PBEsol gives monoclinic Al7P4As3 in Cm, monoclinic a mass density of 2.969 g/cm^3, an avg. NN distance rNN of 2.388 Å, a unit-cell parameter a of 17.12 Å, a b of 3.934 Å, a lattice constant c of 9.624 Å and a conventional unit cell angle β of 112.0 °.
rev-vdW-DF2 predicts that rhombohedral Ge2BiSbS5 in R3m, rhombohedral has a mass density of 5.007 g/cm^3, an avg. NN distance rNN of 2.644 Å, a unit-cell parameter a of 3.868 Å, a lattice constant c of 48.86 Å and an average S-site bond length (first coordination sphere) of 2.771 Å.
PBE gives tetragonal GeTe2 in P4_2/mnm, tetragonal (remark: doubtful) a mass density of 5.768 g/cm^3.
r2SCAN predicts that tetragonal Cu2HgCl4 in I-42m, tetragonal has a mass density of 4.650 g/cm^3, an avg. NN distance rNN of 2.346 Å, a unit-cell parameter a of 5.279 Å and a mean Cl-site bond distance (CN = 3) of 2.396 Å.
r2SCAN gives Pb3ZrNb2O9 in P4/mmm a mass density of 8.414 g/cm^3, an avg. NN distance rNN of 2.203 Å, a unit-cell parameter a of 4.090 Å, a lattice constant c of 12.30 Å and a mean Nb-site bond distance (CN = 6) of 2.037 Å.
PBEsol predicts that trigonal SrMg2F6 in P-3m1, trigonal has a mass density of 3.846 g/cm^3, an avg. NN distance rNN of 2.112 Å, a unit-cell parameter a of 3.776 Å, a lattice constant c of 8.750 Å and a mean Mg-site bond distance (CN = 8) of 2.205 Å.
rev-vdW-DF2 predicts that CdI2-type MgCl2 has a mass density of 2.388 g/cm^3, an avg. NN distance rNN of 2.506 Å, a unit-cell parameter a of 3.629 Å, a lattice constant c of 5.804 Å and a mean Mg-site bond distance (CN = 6) of 2.506 Å. Experimentally, it has a = 3.641, c = 5.927 Å (diffraction). Experimentally, MgCl2 (R-3m) has a density of 2.3 g/cm³ (298 K).
PBEsol predicts that hexagonal ordered Zn0.875Mg0.125 in P-6m2, hexagonal has a mass density of 6.823 g/cm^3, an avg. NN distance rNN of 2.720 Å, a unit-cell parameter a of 5.514 Å, a lattice constant c of 4.455 Å and a mean Zn-site bond distance (CN = 12) of 2.746 Å.
PBEsol predicts that SnSi2 in P6/mmm (at 3 GPa) has a mass density of 5.231 g/cm^3, an avg. NN distance rNN of 2.621 Å and a shortest distance between tin and a neighbouring atom of 3.031 Å.
PBEsol gives B2 HfRu in Pm-3m a mass density of 14.13 g/cm^3, an avg. NN distance rNN of 2.774 Å, a unit-cell parameter a of 3.203 Å and a mean Ru-site bond distance (CN = 8) of 2.774 Å. Experimentally, it has a = 3.225 Å (diffraction).
rev-vdW-DF2 gives hexagonal B2NP in P-6m2, hexagonal a mass density of 2.253 g/cm^3, an avg. NN distance rNN of 1.686 Å, a unit-cell parameter a of 2.920 Å, a lattice constant c of 6.649 Å and a mean P-site bond distance (CN = 3) of 1.686 Å.
PBEsol predicts that ScAl3O6 in R3 has a mass density of 3.986 g/cm^3, an avg. NN distance rNN of 1.888 Å, a unit-cell parameter a of 4.921 Å, a lattice constant c of 13.22 Å and a mean Al-site bond distance (CN = 6) of 1.930 Å.
PBEsol gives LiLaCdSb2 in Pmmm a mass density of 6.602 g/cm^3, an avg. NN distance rNN of 2.988 Å, a unit-cell parameter a of 4.256 Å, a b of 4.309 Å, a lattice constant c of 6.881 Å and an average Sb-site bond length (first coordination sphere) of 2.886 Å.
PBEsol gives tetragonal Mg2FeVO6 in P4/mmm, tetragonal a mass density of 4.163 g/cm^3, an avg. NN distance rNN of 1.956 Å, a unit-cell parameter a of 3.703 Å, a lattice constant c of 7.311 Å and a mean Mg-site bond distance (CN = 12) of 2.616 Å.
LDA predicts that orthorhombic CsPbI3 in Pnma, orthorhombic has a mass density of 5.812 g/cm^3, an avg. NN distance rNN of 3.253 Å, a unit-cell parameter a of 10.17 Å, a b of 4.691 Å, a lattice constant c of 17.26 Å and an average I-site bond length (first coordination sphere) of 3.192 Å. Experimentally, CsPbI3 (Pnma) has a = 10.434, b = 4.79, c = 17.761 Å (293 K, diffraction, on the paper's own axes).
PBE gives orthorhombic SrPbSn2O6 in Pmm2, orthorhombic a mass density of 7.438 g/cm^3, an avg. NN distance rNN of 2.171 Å, a unit-cell parameter a of 4.114 Å, a b of 8.242 Å, a lattice constant c of 4.136 Å and a mean Sn-site bond distance (CN = 6) of 2.068 Å.